Computed values

- Ag2SiTe4Zn (I-4, No. 82): HSE06+D3 calculated band-gap energy 1.73 eV
- CsO8P2Ta (P-3, No. 147): HSE06 calculated band-gap energy 5.39 eV
- AlBa3ClS4 (Pnma, No. 62): HSE06 calculated band-gap energy 4.21 eV
- AgAlO2 (P63/mmc): DD-r2SCANH with spin-orbit coupling calculated band-gap energy 3.40 eV [experiment: AgAlO2 (orthorhombic β, Pna21): band gap = 2.95 eV]
- GeRb2S3 (C2/m, No. 12): HSE06 calculated band-gap energy 3.41 eV
- Pr2S8Si2Sr (Cc, No. 9): HSE06 (remark: 4f levels left out) calculated band-gap energy 3.72 eV
- ordered GaAs0.75P0.25 (P-43m, No. 215): HSE06 calculated band-gap energy 1.76 eV [experiment: GaAs0.75P0.25 (alloy, F-43m): band gap = 1.72 eV (film, photoluminescence)]
- CaPdSn3 (I4mm, No. 107), spin-paired calculation: r2SCAN calculated band-gap energy 0.00 eV
- ordered Sb2Te1.5Se1.5 (Cm, No. 8): r2SCAN calculated band-gap energy 0.35 eV [experiment: Sb2Te1.5Se1.5 (alloy): optical gap = 0.09 eV (optical properties)]
- quartz-type boron phosphate (P3_121, No. 152): HSE06 calculated band-gap energy 9.43 eV
- orthorhombic Sr2Si (Pnma): r2SCAN calculated band-gap energy 0.63 eV
- In2AlSb3 (I-4m2): r2SCAN+rVV10 calculated band-gap energy 0.69 eV